Computed values

Compound  Space group  Case  Functional  Computed band gap [eV]  experiment
baddeleyite-type NbNO  -  -  HSE06  2.81  NbNO (P21/c): optical gap 2.1 eV (at an unstated temperature, on a film)
Pd₃TeSe₅  P3m1, #156  -  LDA  0.00  -
MgCd₅Se₆  C222, #21  -  RS-DDH  1.97  -
BaPt4Cd  F-43m  +2% biaxial strain in the (001) plane, other dimensions held  r2SCAN  0.00  -
β-cristobalite silicon dioxide  I4̄2d, #122  +3% strain applied along the [100] axis  RS-DDH  10.07  unstrained SiO2 (phase not stated): band gap 9.0 eV (300 K)
CaNbNO₂  P4mm, #99  -  r2SCAN  2.34  CaNbNO2 (Pnma): optical gap 1.9 eV (powder, diffuse reflectance onset)
Sn₂ZrSiO₆  R3, #146  -  optB86b-vdW  2.15  -
CsRbLi2I4  Imm2  +2% biaxial strain in the (100) plane  DSH  6.41  -
MgHg₂ZnSe₄  R3m, #160  -  r²SCAN+D3(BJ)-ATM  0.47  -
La2Ag2SiSn  P3m1  -  HSE06  0.00  -
ScInAl₂N₄  C2/m, #12  (100)-plane biaxial strain: +1.6%  evGW@r²SCAN  3.65  -
Rb₂CrF₅  P4/mmm, #123  (001)-plane biaxial strain: +4.5%  r2SCAN  2.92  -
Rh₈PdPt  P4/m, #83  -  optB88-vdW  0.00  -
BaCuBSe₃  C2/m, #12  6 GPa  HSE06  1.33  -
ordered Mg₀.₅Zn₀.₅O  P4/mmm, #123  -  TPSS  1.89  Mg0.5Zn0.5O (alloy, P63mc): band gap 4.5 eV (film)
AgBiO₂  R3̄m, #166  -  PBEsol  0.79  -
Sr₂ScSbO₆  I4/m, #87  (110)-plane biaxial strain: -0.8%  DD-r²SCANH  6.99  -
LuSH  P6̄m2, #187  -  PBEsol  1.17  -
TiGe₃O₈  P2/m, #10  -  TPSSh  2.47  -
sodium manganese trichloride  R3̄, #148  -  HSE06  5.20  -
MgPO₃  R3̄, #148  -  TASK  3.28  -
CuGaSeTe  I212121  +1.6% biaxial strain in the (100) plane  PBEsol0  1.57  CuGaSeTe (I-42d): band gap 1.4 eV (film, optical transmittance and reflectance)
SnCGeSi₅  Pmm2, #25  strained +4.5% in shear between [001] and [010]  HSE06  0.00  -
FeMnPt₃Ni₄  Imm2, #44  -  BEEF-vdW  0.00  -
ordered Ge₀.₅Si₀.₅C  P6̄m2, #187  4.5 GPa  HSE06+D3(BJ)  1.90  -
Gd2S3-type Sc2O3  Pnma  -  DSH+SOC  4.97  Sc2O3 (Ia-3): band gap 6.3 eV
Mg₃Rh₂PdIn₃  P6̄2m, #189  -  mBEEF  0.00  -
BAlAs₂  Pmm2, #25  (001)-plane biaxial strain: -1.5%  HSE06  0.76  -
AlBiO₃  C2/m, #12  (001)-plane biaxial strain: +2%  PBEsol  2.42  -
IrAl₂  Immm, #71  -  HSE06  0.00  -
CdB₂PbO₆  R3̄, #148  -  GW (G0W0 from r²SCAN)  2.83  -
lanthanum orthophosphate  I4₁/a, #88  keeping the LaAsO₄ lattice  rMS-RPBEl  4.02  unstrained LaPO4 (P21/c): band gap 8.7 eV